{"formula": "indium monotelluride", "sg": "I4/mcm, no. 140", "case": "ε_biax = +3% in the (001) plane", "xc": "DFT (r2SCAN)", "calculated VBM–CBM gap [eV]": 0.36, "lab value": "unstrained InTe (tetragonal TlSe-type, I4/mcm): band gap = 0.4 eV (77 K, scanning tunnelling spectroscopy)"}
{"formula": "TlGaSSe", "sg": "P3m1", "xc": "PBE+D4", "remark": "doubtful: the gap is so narrow that the bands may be crossed or inverted", "calculated VBM–CBM gap [eV]": 0.10}
{"formula": "ordered Ge₀.₅Si₀.₅O₂", "sg": "P2₁2₁2, no. 18", "case": "+2.4% biaxial strain in (100), no Poisson relaxation", "xc": "HSE06@PBE", "calculated VBM–CBM gap [eV]": 4.34}
{"formula": "zinc-blende Si₀.₅Ge₀.₅", "xc": "GW (G0W0 from PBE)", "calculated VBM–CBM gap [eV]": 1.06, "lab value": "Si0.5Ge0.5 (alloy, amorphous): optical gap = 1.45 eV (film, hydrogenated a-Si,Ge:H, about 50 at.% Ge, glow discharge, Tauc plot)"}
{"formula": "CdMnO₂", "sg": "P4/mmm, no. 123", "case": "lattice parameters set to MgCdO₂ values", "xc": "DFT (PBE)", "calculated VBM–CBM gap [eV]": 0.00}
{"formula": "BiY₃O₄Se₂", "sg": "Amm2, no. 38", "case": "ε_biax = -1% in the (010) plane", "xc": "PBE0@PBE", "calculated VBM–CBM gap [eV]": 3.37}
{"formula": "Mn4GaAlC4", "sg": "C2/m", "xc": "DFT (PBE)", "remark": "not the ground state", "calculated VBM–CBM gap [eV]": 0.00}
{"formula": "Be₃MgO₄", "sg": "P3m1, no. 156", "xc": "DFT (r2SCAN)", "calculated VBM–CBM gap [eV]": 5.59}
{"formula": "cubic magnesium germanide", "xc": "hybrid DFT (HSE06)", "calculated VBM–CBM gap [eV]": 0.55, "lab value": "band gap = 0.55 eV (cubic)"}
{"formula": "Ru₂SrBaO₆", "sg": "Imm2, no. 44", "case": "ε_biax = -2% in the (001) plane", "xc": "DFT (r2SCAN)", "calculated VBM–CBM gap [eV]": 0.00}
{"formula": "B4 magnesia", "case": "+2% biaxial strain in (10-10), no Poisson relaxation", "xc": "HSE06@PBE", "calculated VBM–CBM gap [eV]": 4.80, "lab value": "unstrained MgO (Fm-3m): band gap = 8.0 eV (probably optical gap)"}
{"formula": "PbSO3", "sg": "P21/m", "case": "+0.75% biaxial strain in the (010) plane", "xc": "LAK", "calculated VBM–CBM gap [eV]": 3.97}
{"formula": "AlInO₃", "sg": "R3c, no. 161", "xc": "PBE+D3(BJ)", "calculated VBM–CBM gap [eV]": 2.25}
{"formula": "ordered Hf₀.₂₅Zr₀.₇₅O₂", "sg": "Immm, no. 71", "xc": "hybrid DFT (HSE06)", "calculated VBM–CBM gap [eV]": 5.22}
{"formula": "CuAgN2O4", "sg": "Cm", "xc": "WC", "calculated VBM–CBM gap [eV]": 1.51}
{"formula": "PbHfCSn", "sg": "Pmm2, no. 25", "xc": "PBE+D3(BJ)", "calculated VBM–CBM gap [eV]": 0.00}